Simulation summary

crystal, symmetry, system, experiment, theory, result
InAsTe3, P21/m, -, -, vdW-DF-cx, density 6.54 g/cm³; energy above competing phases 8 meV/atom; states at Fermi level 0.13 per eV per atom
(010)-oriented Gd2Ni2Zn surface, Immm, -, -, r2SCAN meta-GGA, work function 3.72 eV
LiCuIn2Se4, I-4, -, "LiCuIn2Se4 (alloy, I-42d): band gap 1.5 eV", HSE06 hybrid DFT, calculated least direct gap 1.53 eV; calculated band gap with spin-orbit coupling 1.44 eV
Gd3Ta12SbO36, Cm, -, -, HSE06 hybrid DFT, calculated band gap 4.07 eV
BiNb3O9, P21/m, carriers: electrons, -, "HSE06 with spin-orbit coupling where it matters, over all directions", mean electron effective mass 1.09 electron masses
ScNb3C4, Cmmm, -, -, r2SCAN meta-GGA, density 6.74 g/cm³; energy above competing phases -5 meV/atom; cohesive energy 7.44 eV/atom; states at Fermi level 0.29 per eV per atom
RbCuO, I4/mmm, -, -, "an optimally tuned hybrid (PBE-based, with a spin-orbit correction)", "calculated excess of the least direct gap over the band gap, by the optimally tuned hybrid 0.00 eV"
Ca2CuAg, Amm2, -, -, r2SCAN+rVV10, density 4.20 g/cm³; energy above competing phases 25 meV/atom; cohesive energy 3.10 eV/atom; states at Fermi level 0.56 per eV per atom
2H-GaAs, -, -, "GaAs (F-43m): surface energy 0.76 J/m² (single crystal, (110) face, double cantilever beam)", r2SCAN+rVV10, flatness of the equilibrium shape 1; share of the equilibrium shape on its main form of face 41 %; mean surface energy of the equilibrium shape 0.828 J/m²
Nb15VN20, Cm, -, -, r2SCAN meta-GGA, net magnetic moment 0.00 μB per atom
La3SbTe2, Immm, -, -, HSE06 hybrid DFT, calculated band gap 0.00 eV
Sb2S, P-3m1, -, -, r2SCAN+D4, elongation of the equilibrium shape 1; flatness of the equilibrium shape 2.22; share of the equilibrium shape on its main form of face 46 %; mean surface energy of the equilibrium shape 0.31 J/m²; formation energy of a 5 nm particle -0.029 eV per atom; sphericity of the equilibrium shape 0.84
Rb3GdBr6, C2/c, -, -, HSE06 hybrid DFT, calculated band gap 5.32 eV
Lu12FeTa3O28, C2, -, -, HSE06 hybrid DFT, calculated band gap 1.99 eV
NaZr2Cl6F2, Immm, -, -, r2SCAN+rVV10, largest atomic moment 0.17 μB; magnetisation 0.00 T; lead of parallel spins over the best other order -1 meV per magnetic atom
Bi4Si5O14(AsO4), Pm, -, -, HSE06 hybrid DFT, calculated band gap 2.00 eV
(001)-oriented Ag3Hg2In3Te8 surface, P-4, -, -, r2SCAN meta-GGA, surface energy 0.13 J/m²
Y5Sn3, P63/mcm, -, -, r2SCAN+rVV10, bulk modulus 68 GPa
(231)-oriented RhIr4 surface, I4/m, -, -, r2SCAN meta-GGA, work function 5.16 eV
LuWO4, P2/c, (010) surface, -, r2SCAN meta-GGA, surface energy 0.92 J/m²
SrAu5, P6/mmm, (30-31) surface, -, r2SCAN meta-GGA, work function 3.99 eV
(001)-oriented BaPdHf7O16 surface, P1, -, -, r2SCAN meta-GGA, surface energy 1.13 J/m²
chalcopyrite CuGaTe2, -, -, "band gap 1.24 eV (chalcopyrite), band gap 1.23 eV (chalcopyrite), density 5.99 g/cm³ (chalcopyrite)", HSEsol, calculated least direct gap 1.40 eV; calculated band gap with spin-orbit coupling 1.15 eV; density 6.05 g/cm³; energy above competing phases -71 meV/atom
CdZrF6, R-3, no spin, -, r2SCAN+rVV10, formation energy -3.45 eV per atom